First-principles data

Formula  Symmetry  System  Method  Formation enthalpy [eV/atom]  measured
MgAl2H8  P2  no spin  vdW-DF-cx  -0.01  MgAl2H8 (P-3m1): formation enthalpy -80.33 kJ/mol (powder, Calvet microcalorimetry)
F₆FeNaZn  P3̄1c, trigonal  -  r²SCAN+U  -2.71  -
Ca₂O₆SiTe  Cmc2₁, orthorhombic  -  r2SCAN  -2.61  -
KBiCrOsO6  R3  -  r²SCAN+U  -1.65  -
Cl₂I₄Rb₂Ti  I4/mmm, tetragonal  -  r2SCAN  -1.54  -
C₂CeW  Pnma, orthorhombic  -  r2SCAN  -0.35  -
Cr2SiB2  Pmmn  no spin  r2SCAN  -0.28  -
Ag₂PdRhZn₄  P4/mmm, tetragonal  -  r2SCAN  -0.30  -
cadmium gallium oxide spinel  -  -  r²SCAN+rVV10  -1.92  formation enthalpy -1356 kJ/mol (298 K, Kubaschewski's thermochemical tables)
Hf₂O₈SbY  P1, triclinic  -  PBEsol  -2.97  -
CaCo2NiB2  Cmmm  -  r2SCAN  -0.27  -
AsLu₂O₈Ta  I4̄m2, tetragonal  -  r2SCAN  -2.96  -